compound & space group & case & measured & theory & remark & result \\
\hline
Cs$_3$RbPb$_2$Si$_2$ & I-4c2, no. 120 & - & - & r²SCAN & - & magnetic moment per atom 0.0 μB per atom \\
tantalum disilicide & I4/mmm, no. 139 & - & TaSi2 (P6422): bulk modulus = 192.5 GPa (295 K, resonant ultrasound spectroscopy) & r²SCAN & - & incompressibility 192 GPa \\
Nb$_{13}$Ge$_3$ & Fm-3, no. 202 & (111)-oriented surface & - & r²SCAN & - & vacuum work function 3.8 eV \\
K$_6$ScHf$_2$Te$_6$Cl$_3$ & P-31m, no. 162 & wavelength: 555, thickness: 200 & - & r2SCAN+rVV10, from the optical spectrum & - & Drude plasma energy ħω_p 2.15 eV \\
AlB2-type titanium diboride & P6/mmm, no. 191 & - & density = 4.5 g/cm³ (pore-free), cohesive energy = 445 kcal/mol (derived from the formation enthalpy) & r²SCAN & - & volumetric mass density 4.52 g/cm^3; energy above the lowest-energy combination of other phases -259 meV per atom; cohesive energy 6.79 eV atom⁻¹; DOS at the Fermi level 0.12 per eV per atom \\
Nd(OH)3 & P63/m & - & - & r2SCAN+rVV10 & 4f moments left out & magnetic moment per atom 0.0 μB per atom \\
NaInSeS & R3m, no. 160 & - & - & r2SCAN+rVV10 & - & calculated E$_g$ 1.7 eV \\
Cs3Al3OSe4S & P-1 & (110) surface & - & r²SCAN & - & surface energy γ 0.1 J/m^2 \\
Ho6Ni2Ga & Immm & - & - & r²SCAN & - & shear modulus G 26 GPa; Young's modulus E 70 GPa \\
HgInAlTe4 & I-4 & - & - & HSE06+D3 & - & V/N 32 Å^3/atom \\
K$_4$ZrTe$_4$ & P2$_1$/c, no. 14 & - & - & r²SCAN & - & magnetic moment per atom 0.0 μB per atom \\
Sc$_{20}$Zr$_7$N$_{26}$ & R3m, no. 160 & - & - & GGA-PBEsol & - & shear modulus G 167 GPa; Young's modulus E 400 GPa \\
Tm$_2$RuIr$_3$ & P6$_3$/mmc, no. 194 & - & - & r²SCAN & 4f moments left out & magnetic moment per atom 0.0 μB per atom \\
ruthenium tetraphosphide & P4$_1$2$_1$2, no. 92 & temperature: 300 & - & Boltzmann equation in PET-MAD, on a structure that the potential relaxed and DFT didn't & - & coherence fraction κ$_C$/κ$_L$ at 300 K (MLIP, BTE) 1.78 %; MLIP-BTE ratio of four-phonon to total scattering for heat-conducting modes at T = 300 K 2.6 %; cutoff MFP giving half of the total lattice thermal conductivity at 300 K by the BTE with a machine-learned force field 95.2 nm; lattice thermal conductivity along the a axis at 300 K from the Boltzmann transport equation with a machine learning interatomic potential 16.41 W/(m·K); bb component of the lattice thermal conductivity tensor at 300 K (BTE with MLIP force constants) 16.41 W/(m·K); phonon thermal conductivity along the c axis at 300 K from the BTE with an ML potential 16.63 W/(m·K) \\
BiZn4Sb7O16 & P1 & - & - & r2SCAN+rVV10 & - & incompressibility 41 GPa \\
PbTh$_2$O$_2$ & P-3m1, no. 164 & (01-11)-oriented surface & - & r²SCAN & - & vacuum work function 3.3 eV \\
BiInS3 & Pnma & - & BiInS3 (Pnma): band gap = 1.3 eV (film, 500 nm, optical absorption) & HSE & - & calculated direct gap E$_g$^dir 2.41 eV \\
SnC$_2$NH$_8$I$_3$ & Pm, no. 6 & - & - & optB86b-vdW & - & volumetric mass density 3.44 g/cm^3; energy above the lowest-energy combination of other phases 40 meV per atom \\
FeCoNi$_2$ & I4/mmm, no. 139 & (112)-oriented surface & - & r²SCAN & - & surface energy γ 2.4 J/m^2 \\
Ge$_4$SiO$_4$Se$_6$ & I-4, no. 82 & - & - & r²SCAN & - & V/N 29 Å^3/atom \\
Pr$_2$BC$_2$ & C2/m, no. 12 & - & - & r²SCAN & - & volumetric mass density 6.32 g/cm^3; energy above the lowest-energy combination of other phases -18 meV per atom; DOS at the Fermi level 0.25 per eV per atom \\
TiAuGa & F-43m, no. 216 & - & - & r²SCAN & - & incompressibility 132 GPa \\
barium monoaluminate & P-31m, no. 162 & - & BaAl2O4 (P63): band gap = 5.8 eV (approximate) & r2SCANh & - & calculated E$_g$ 6.0 eV \\
Ag$_4$Pd$_4$Au$_2$Po$_4$Te$_7$ & R-3m, no. 166 & - & - & r2SCAN+rVV10 & - & formation energy -0.1 eV atom⁻¹ \\
CuBe$_{30}$BSe$_{32}$ & Pmm2, no. 25 & - & - & HSE & - & volumetric mass density 4.37 g/cm^3; energy above the lowest-energy combination of other phases 9 meV per atom \\
chalcopyrite cadmium tin diphosphide & - & temperature: 300, mass of: Cd, mass: 65.4 & - & Boltzmann equation in r2SCAN+rVV10, with Cd's mass set to 65.4 & - & wave-like tunneling fraction of the lattice thermal conductivity at 300 K from the Boltzmann transport equation in r2SCAN with the mass of one element altered 0.71 %; four-phonon contribution to the total scattering rate of heat-carrying phonons at 300 K with one element's mass modified (BTE, r2SCAN) 21.5 %; Λ$_{50}$ at 300 K (phonon BTE, r2SCAN, mass of one element changed) 335.7 nm; κ$_L$ along a at 300 K (BTE, r2SCAN, one element's mass modified) 23.03 W/(m·K); r2SCAN lattice thermal conductivity κ$_{lat}$ in the b direction at 300 K from the Boltzmann transport equation with one element's mass altered 23.03 W/(m·K); c-axis lattice thermal conductivity at 300 K from the Boltzmann transport equation in r2SCAN with the atomic mass of one element altered 24.71 W/(m·K) \\
Tl2CaS2 & R-3m & scheme: MBD-FI, parts: layers & - & HSE06+MBD-FI & - & exfoliation energy E$_{exf}$ from HSE06 with the MBD-FI dispersion correction 18.7 meV/Å^2 \\
potassium metaaluminate & Pbca, no. 61 & temperature: 300 & - & r2SCAN+rVV10 & - & four-phonon contribution to the total scattering rate of heat-carrying phonons at 300 K (BTE, r2SCAN) 21.0 %; mean free path above which phonons carry half of the heat at 300 K (Boltzmann transport, r²SCAN) 1.7 nm \\
Dy$_2$Ni$_2$Pb & P4/mbm, no. 127 & - & - & GGA-PBEsol & - & volumetric mass density 11.07 g/cm^3; DOS at the Fermi level 0.66 per eV per atom \\
ScSe$_2$ & C2/m, no. 12 & - & - & r²SCAN & - & shear modulus G 30 GPa; Young's modulus E 79 GPa \\
NaBa$_4$Ga$_2$B$_8$O$_{18}$Br$_3$ & P4$_2$nm, no. 102 & - & - & r²SCAN & - & magnetic moment per atom 0.0 μB per atom \\
CaAlO(BO$_3$) & Ccc2, no. 37 & - & - & HSEsol & - & calculated E$_g$ 6.6 eV \\